First-principles data

formula; space group; expt.; functional; total (electronic + ionic) dielectric constant
CuTi2O2(PO4)2; P21/c; -; r2SCAN and HSE06; 11
InB5O8(OH)2; C2; -; DFT (r2SCAN); 8
FeTiSbO6; P42nm; -; r2SCAN+U and HSE06; 26
Mg3IrO6; R-3; -; r2SCAN and HSE06; 15
BaAu2SiSeS3; P1; -; r2SCAN and r2SCAN+rVV10; 12
K2NaBP2; C2/m; -; r2SCAN and r2SCAN+rVV10; 8
Gd2S3-type Sc2O3; Pnma; Sc2O3 (Ia-3): static permittivity = 14; DFT (r2SCAN); 30
BiS2; C2/m; -; r2SCAN and r2SCAN+rVV10; 53
NaMnAs; P4/nmm; -; r2SCAN and HSE06; 12
KGd2CuS4; Cmcm; -; r2SCAN and PBEsol; 15
NaGeTaO5; C2/c; -; DFT (r2SCAN); 38
AgCd2GaSe4; I-42m; -; r2SCAN and r2SCAN+rVV10; 10